DFT results

| crystal | symmetry | functional | a-axis lattice constant [Å] | measured |
|---|---|---|---|---|
| GdPtBi | F-43m, no. 216 | PBEsol | 6.684 | a = 6.68 Å (single crystal, X-ray diffraction) |